Computed values

r2SCAN run on ThCr2Si2-type NpCo2Si2 finished: V/N = 15 Å³/atom
r2SCAN run on LiSr2Nb3O10 (I-4m2) finished: V/N = 13 Å³/atom
r²SCAN+rVV10 run on AuInSe2 (I-42m) finished: V/N = 28 Å³/atom
r2SCAN run on CuAl2Cr3S8 (R3m) finished: V/N = 18 Å³/atom
r2SCAN run on KRu2P2 (I4/mmm) finished: V/N = 20 Å³/atom
r2SCAN run on sillenite-type Bi12AlO20 finished: V/N = 16 Å³/atom
r2SCAN run on Zr3Ga (P4_2/n) finished: V/N = 21 Å³/atom
r2SCAN run on MgB2C2 (Cmce) finished: V/N = 10 Å³/atom
r²SCAN+rVV10 run on CaSb2 (C2/m) finished: V/N = 31 Å³/atom
r2SCAN run on Ag2In2GeSe6 (Cc) finished: V/N = 27 Å³/atom; vs measured: volume 25.76 Å³/atom (diffraction)
r2SCAN run on GeSiO4 (I-4) finished: V/N = 15 Å³/atom
vdW-DF-cx run on LaNiSb (P6_3/mmc) finished: V/N = 23 Å³/atom
r²SCAN+rVV10 run on AgCuCdGeSe4 (I-4) finished: V/N = 24 Å³/atom
r2SCAN run on alpha-Ta5Si3 finished: V/N = 16 Å³/atom; vs measured: volume 15.44 Å³/atom (diffraction)
r2SCAN run on Ti2VC3 (Immm) finished: V/N = 10 Å³/atom
r²SCANh run on LaBi15O24 (P1) finished: V/N = 18 Å³/atom
r2SCAN run on Mn2Co2GaGe (Pmc2_1) finished: V/N = 13 Å³/atom
r²SCAN+rVV10 run on Ag2CdIn2Sn (R3m) finished: V/N = 24 Å³/atom
r²SCAN+rVV10 run on MnCd4In8Sn3As16 (I-4m2) finished: V/N = 28 Å³/atom
r²SCAN+rVV10 run on Tl6PbI8 (Fm-3m) finished: V/N = 44 Å³/atom
r2SCAN run on PrZn11 (I4_1/amd) finished: V/N = 16 Å³/atom
r2SCAN run on K2Bi8Se13 (C2/m) finished: V/N = 31 Å³/atom
r²SCAN+rVV10 run on Y6SbS4 (Cmcm) finished: V/N = 23 Å³/atom
r2SCAN run on LaNiAg (Pnma) finished: V/N = 21 Å³/atom